Computed values

crystal & symmetry & case & functional & V/N [Å³ per atom] & experiment \\
\hline
ordered Sn$_{0.1}$Si$_{0.9}$ & R3m & - & DFT-r2SCAN & 21 & - \\
Al$_2$NP & P3m1 & -0.8% biaxial strain in the (11-20) plane & DFT-PBEsol & 15 & - \\
Ag$_2$ZnSnTe$_4$ & I-42m & - & BEEF-vdW & 34 & - \\
Ag3PS4 & Pmn21 & - & MACE-MPA-0 (machine-learned potential) & 22 & volume 21.32 Å³/atom (diffraction) \\
Ge$_3$S$_2$Se$_4$ & P3m1 & - & r2SCAN+rVV10 & 22 & - \\
Ca$_2$N$_2$F & C2/c & +2% biaxial strain in the (001) plane & PET-OMat-S (machine-learned potential) & 15 & - \\
Hf2N & R-3m & - & DFT (LDA) & 15 & - \\
Ca$_2$RuZn$_3$ & R-3m & - & optPBE-vdW & 19 & - \\
NbAuAl & P6$_3$/mmc & - & DFT-HSE06 & 17 & - \\
Nb$_2$W$_2$CN$_3$ & P3m1 & - & DFT-r2SCAN & 11 & - \\
Hf$_2$SnS$_6$ & P-3m1 & at 0.5 GPa & SCAN+rVV10 & 22 & - \\
MoW3C4 & Cm & - & PET-OMat-S (machine-learned potential) & 12 & - \\